{"compound": "barium aluminum gallium oxide (BaAl2Ga2O7)", "space_group": "#176", "system": "under an applied pressure of 3 GPa", "method": "PET-OMAD-S (machine-learned potential)", "volume [Å³ per atom]": 12.0}
{"compound": "intermetallic Ir2Co3PtAl2", "space_group": "#47", "system": "+0.5% isotropic strain within the (001) plane", "method": "HSE06", "magnetic moment [μB per atom]": 0.87}
{"compound": "strontium zinc hydride (Sr2ZnH6)", "space_group": "#164", "method": "LDA", "electron effective mass [electron masses]": 0.35}
{"compound": "rubidium silver ruthenium fluoride (Rb2AgRuF6)", "space_group": "#225", "system": "fixed Rb2KRuF6 cell", "method": "r2SCAN", "remark": "doubtful: the average over energy may be far from the value at the Fermi level itself, and can even change the other way", "density of states within about 0.2 eV of the Fermi level [states/eV per atom]": 0.835}
{"compound": "magnesium zinc tin oxide (MgZnSn2O6)", "space_group": "#146", "method": "MACE-MPA-0 (machine-learned potential)", "elastic constant C44 [GPa]": 75.53, "Poisson's ratio (Hill average)": 0.297, "longitudinal speed of sound in a polycrystal [km/s]": 6.693, "transverse speed of sound in a polycrystal [km/s]": 3.597, "elastic Debye temperature [K]": 528.0}
{"compound": "intermetallic Ag3InSnBi", "space_group": "#146", "method": "PET-OMat-S (machine-learned potential)", "volume [Å³ per atom]": 23.6}
{"compound": "intermetallic Rh2MnGa", "space_group": "#225", "system": "fixed Co2MnGa cell", "method": "AM05", "magnetic moment [μB per atom]": 1.01}
{"compound": "intermetallic TiPd", "space_group": "#129", "method": "PBEsol", "elastic constant C13 [GPa]": 135.8, "elastic constant C33 [GPa]": 215.6, "elastic constant C44 [GPa]": 84.10, "Poisson's ratio (Hill average)": 0.368}
{"compound": "Pt3AgIn2", "space_group": "P4/mmm", "method": "mBEEF", "calculated band gap [eV]": 0.00}
{"compound": "AgAlO2", "space_group": "P63/mmc", "system": "+1.2% biaxial strain in the (11-20) plane", "method": "DD-r2SCANH", "onset of strong absorption (10 per μm) [eV]": 4.820, "reflectance at 589 nm [%]": 13.52, "refractive index at 589 nm": 2.163, "extinction coefficient at 589 nm": 0.000, "refractive index at 193 nm": 1.540, "extinction coefficient at 193 nm": 1.803}
{"compound": "Au2CdSe4Si", "space_group": "#31", "method": "GW (G0W0@HSE06)", "calculated band gap [eV]": 2.05}
{"compound": "lead mercury sulfide (Pb3HgS4)", "space_group": "#1", "method": "r2SCAN", "formation energy [eV per atom]": -0.53}
{"compound": "MnRh2Pb4", "space_group": "P4/mmm", "method": "vdW-DF2", "remark": "not the ground state", "density of states within about 0.4 eV of the Fermi level [states/eV per atom]": 0.717, "largest spin moment on one atom [μB]": 3.898}
{"compound": "intermetallic NbMnNi2", "space_group": "#139", "system": "120° spin spiral", "method": "LDA", "magnetic moment [μB per atom]": 0.00}
{"compound": "chromium arsenide (CrAs2)", "space_group": "#12", "method": "r2SCAN", "shortest distance from Cr to another atom [Å]": 2.445}
{"compound": "cadmium manganese telluride (CdMnTe2)", "space_group": "#160", "method": "LDA", "remark": "not the ground state", "magnetic moment [μB per atom]": 1.25}
{"compound": "Mo2SSe3", "space_group": "#156", "system": "-1.5% isotropic strain within the (0001) plane", "method": "HSE06@PBE", "calculated band gap [eV]": 1.29}
{"compound": "intermetallic VWMoMn", "space_group": "#131", "method": "MACE-MPA-0 (machine-learned potential)", "volume [Å³ per atom]": 14.3}
{"compound": "radium strontium rhodium oxide (RaSr2RhO5)", "space_group": "#71", "system": "fixed BaSr2RhO5 cell", "method": "PBEsol", "remark": "doubtful: the average over energy may be far from the value at the Fermi level itself, and can even change the other way", "density of states within about 0.2 eV of the Fermi level [states/eV per atom]": 0.440}
{"compound": "magnesium yttrium tin oxide (MgY2SnO6)", "space_group": "#187", "method": "MACE-MPA-0 (machine-learned potential)", "lowest optical phonon at the zone centre (negative if imaginary) [cm⁻¹]": 77.77}
{"compound": "Hg4Zn2SeTe5", "space_group": "Cm", "method": "Stillinger-Weber (force field)", "volume [Å³ per atom]": 30.8}
{"compound": "C12H4F4Cl2Se2", "space_group": "P-1", "method": "HSE06+D3", "calculated smallest direct gap [eV]": 2.667}
{"compound": "barium strontium mercury germanide (BaSrHgGe)", "space_group": "#129", "method": "PBEsol", "volume [Å³ per atom]": 30.7}
{"compound": "Ce2H4Se", "space_group": "#166", "method": "PBEsol+SOC", "calculated band gap [eV]": 0.00}
{"compound": "Cl4HLi5", "space_group": "#139", "system": "ε_[110] = +2%, uniaxial", "method": "HSE03", "calculated band gap [eV]": 5.56}
{"compound": "As4CdMgSi2", "space_group": "#39", "method": "r2SCAN+D4", "remark": "doubtful: it includes the strain energy of another functional's geometry", "formation energy [eV per atom]": -0.26}
{"compound": "tetragonal CaO4W", "system": "ε_[001] = +3%, uniaxial", "method": "r2SCAN", "volume [Å³ per atom]": 13.3, "lab value": "unstrained CaO4W (I41/a): volume 13.04 Å³/atom (298 K, diffraction)"}
{"compound": "intermetallic CaCd", "space_group": "#62", "method": "r2SCAN", "calculated band gap [eV]": 0.00}
{"compound": "intermetallic Mo2Cu3Ni3", "space_group": "#187", "system": "under +1.2% shear between [0001] and [11-20]", "method": "mBEEF", "density of states within about 0.2 eV of the Fermi level [states/eV per atom]": 1.234}
{"compound": "lutetium bismuth telluride (Lu5BiTe4)", "space_group": "#71", "method": "PBEsol", "calculated band gap [eV]": 0.00}
{"compound": "plutonium ruthenium boride (PuRu3B2)", "space_group": "#191", "method": "r2SCAN", "remark": "doubtful", "bulk modulus [GPa]": 232}
{"compound": "Ni2Pd4Cu3Sn3", "space_group": "P3m1", "method": "r2SCAN", "density of states within about 0.4 eV of the Fermi level [states/eV per atom]": 0.461}